{"formula": "molybdenum iron boride (Mo2FeB2)", "sg": "P4/mbm, No. 127", "xc": "DFT (PBEsol)", "electronic density of states near the Fermi level (within about 0.2 eV) [states/eV per atom]": 0.538, "spin polarization around the Fermi energy [%]": -33.45, "largest local spin magnetic moment μ_spin [μ_B]": 1.587}
{"formula": "RhCuAl2", "sg": "P4mm", "xc": "MACE-MPA-0 (machine-learned potential)", "frequency of the lowest Γ-point optical mode (negative values denote imaginary frequencies) [1/cm]": 111.5}
{"formula": "C3GeSi4", "sg": "P-43m, No. 215", "case": "+1% [111] uniaxial strain, lateral dimensions fixed", "xc": "SevenNet-l3i5 (machine-learned potential)", "energy relative to the unstrained structure [meV per atom]": 0.950, "σ (uniaxial, tension positive) [GPa]": 2.348}
{"formula": "GaSc3SeTe5", "case": "sheet", "xc": "DFT (PBEsol)", "average nearest-neighbour interatomic distance [Å]": 2.768, "thickness t measured between outermost atomic centres [Å]": 7.443, "length of lattice vector a [Å]": 3.795, "b lattice parameter [Å]": 13.40, "average distance from the Ga site to its 7 nearest neighbors [Å]": 3.057}
{"formula": "ordered Hf0.5Ti0.5O2", "sg": "Pmc2_1, No. 26", "case": "+1.5% biaxial strain in (100), no Poisson relaxation", "xc": "DFT (PBEsol)", "total (electronic + ionic) dielectric constant": 20, "expt.": "unstrained Hf0.5Ti0.5O2 (phase not stated): static permittivity 34.6 (ceramic, furnace-cooled (low) form)"}
{"formula": "tantalum tungsten sulfide (TaWS4)", "case": "2D sheet", "xc": "PW91", "electronic density of states near the Fermi level (within about 0.2 eV) [states/eV per atom]": 0.411}
{"formula": "lithium scandium tantalum sulfide (Li2ScTaS4)", "sg": "P2/m, No. 10", "case": "[010] axis strained uniaxially by -1.5%", "xc": "optB88-vdW", "electronic density of states near the Fermi level (within about 0.2 eV) [states/eV per atom]": 0.335}
{"formula": "Hf3Se8Si", "sg": "C2/m, No. 12", "xc": "DFT (PBEsol)", "mass density [g/cm³]": 7.104, "average nearest-neighbour interatomic distance [Å]": 2.547, "length of lattice vector a [Å]": 11.64, "b lattice parameter [Å]": 7.492, "cell length c [Å]": 6.410, "lattice angle β of the conventional cell [deg]": 91.16}
{"formula": "CSnZr2 MAX phase", "case": "(0001) in-plane biaxial strain of +1.5%", "xc": "RPBE", "electronic density of states near the Fermi level (within about 0.2 eV) [states/eV per atom]": 0.382}
{"formula": "hafnium cobalt nickel silicide (Hf2CoNi2Si4)", "sg": "Imm2, No. 44", "case": "at 3 gigapascals", "xc": "r2SCAN meta-GGA", "calculated bandgap [eV]": 0.0}
{"formula": "Na3N", "sg": "P6/mmm", "xc": "PBE+D3(BJ)", "atomic volume [Å^3/atom]": 20, "expt.": "Na3N (Pm-3m): volume 26.37 Å³/atom (293 K, diffraction)"}
{"formula": "anatase HfO2", "sg": "I4_1/amd, No. 141", "xc": "GLLB-SC", "calculated bandgap [eV]": 7.6, "expt.": "HfO2 (phase not stated): band gap 5.8 eV (approximate value)"}
{"formula": "Cd3Mg3SeTe5", "sg": "P3m1, No. 156", "case": "(10-10) in-plane biaxial strain of +3.6%", "xc": "r2SCAN meta-GGA", "calculated E_g (direct) [eV]": 0.908}
{"formula": "lithium copper tantalum oxide (LiCuTa2O6)", "sg": "R32, No. 155", "xc": "DFT (PBE)", "calculated bandgap [eV]": 0.9}
{"formula": "lutetium aluminum oxide (LuAlO3)", "sg": "R-3c, No. 167", "xc": "r2SCAN meta-GGA", "mass density [g/cm³]": 8.411, "average nearest-neighbour interatomic distance [Å]": 1.944, "length of lattice vector a [Å]": 5.225, "cell length c [Å]": 12.52, "average distance from the Lu site to its 3 nearest neighbors [Å]": 2.178, "expt.": "LuAlO3 (perovskite, Pnma): density 8.34 g/cm³ (single crystal)"}
{"formula": "Al6S2Se3Te", "case": "2D sheet", "xc": "r2SCAN meta-GGA", "average in-plane Young's modulus of the sheet [N/m]": 76.56}
{"formula": "Ge3Ni6Si3Ti", "sg": "P-6m2, No. 187", "xc": "DFT (PBE)", "electronic density of states near the Fermi level (within about 0.4 eV) [states/eV per atom]": 0.599, "spin polarization around the Fermi energy [%]": -2.03, "largest local spin magnetic moment μ_spin [μ_B]": 0.382}
{"formula": "Pb2MgS2Se", "sg": "P-3m1", "xc": "PET-OMat-S (machine-learned potential)", "stiffness matrix element C44 [GPa]": 40.64}
{"formula": "PtS2Se2Zr", "case": "2D sheet, ε_xx = +4.5%, other strain components zero, x ∥ shortest lattice vector", "xc": "WC", "remark": "doubtful", "E_vac − E_VBM [eV]": 6.0}
{"formula": "Co2O4Si", "sg": "Fd-3m, No. 227", "case": "at 12 gigapascals", "xc": "rigid-ion Morse (force field)", "atomic volume [Å^3/atom]": 9, "expt.": "Co2O4Si (Pnma) at ambient pressure: volume 10.62 Å³/atom (diffraction)"}
{"formula": "ordered Hg0.125Zn0.875Se0.5S0.5", "sg": "Pm, No. 6", "case": "+2% biaxial strain in (001), no Poisson relaxation", "xc": "DFT (PBEsol)", "calculated E_g (direct) [eV]": 1.057}
{"formula": "Br6K2Se", "sg": "Fm-3m, No. 225", "case": "[111] axis strained uniaxially by -1%", "xc": "PBE+D3", "remark": "doubtful", "m_h* (harmonic average over directions) [m_0]": 1.048}
{"formula": "ordered Ta0.25Nb0.75N", "sg": "R-3m, No. 166", "xc": "PW91", "calculated bandgap [eV]": 0.0}
{"formula": "BIn3N6Y2", "sg": "Cm, No. 8", "xc": "PET-MAD-S 1.6 (machine-learned potential)", "heat of formation [eV per atom]": -0.6}
{"formula": "BiSb3SeTe5", "sg": "R3m, No. 160", "xc": "PBE+D3(BJ)", "length of lattice vector a [Å]": 4.259, "cell length c [Å]": 59.29, "mass density [g/cm³]": 6.907, "average nearest-neighbour interatomic distance [Å]": 3.025, "distance from tellurium to the closest atom in its first coordination shell [Å]": 2.999, "maximum distance from Te to its first-shell neighbors [Å]": 3.226}
{"formula": "cadmium tin antimonide (CdSnSb2)", "sg": "P3m1, No. 156", "xc": "r2SCAN meta-GGA", "atomic volume [Å^3/atom]": 35}
{"formula": "ordered KTa0.5Nb0.5S3", "sg": "R3m, No. 160", "case": "at 4 gigapascals", "xc": "PET-OMat-S+D3(BJ) (machine-learned potential)", "atomic volume [Å^3/atom]": 22}
{"formula": "ordered Si2.5Ge0.5Sb4", "sg": "Pm, No. 6", "case": "[100] axis strained uniaxially by +1%", "xc": "DFT (PBEsol)", "atomic volume [Å^3/atom]": 32}
{"formula": "Al2BN3", "sg": "P3m1", "case": "at 4 GPa", "xc": "HSE06@PBE", "calculated E_g (direct) [eV]": 6.100}
{"formula": "Y2Zn17", "sg": "R-3m", "xc": "PET-OMat-S (machine-learned potential)", "heat of formation [eV per atom]": -0.2, "expt.": "formation enthalpy -533 kJ/mol (298 K, Zn vapour pressure)"}
{"formula": "PbHgS2", "sg": "R-3m", "xc": "DFT (PBE)", "stiffness matrix element C11 [GPa]": 76.49, "stiffness matrix element C12 [GPa]": 60.57, "stiffness matrix element C13 [GPa]": 45.59, "stiffness matrix element C33 [GPa]": 82.39, "stiffness matrix element C44 [GPa]": 1.88}
{"formula": "BiIr2NbS8", "sg": "Pmn21", "xc": "optB88-vdW", "remark": "doubtful: it includes the strain energy of another functional's geometry", "heat of formation [eV per atom]": -0.6}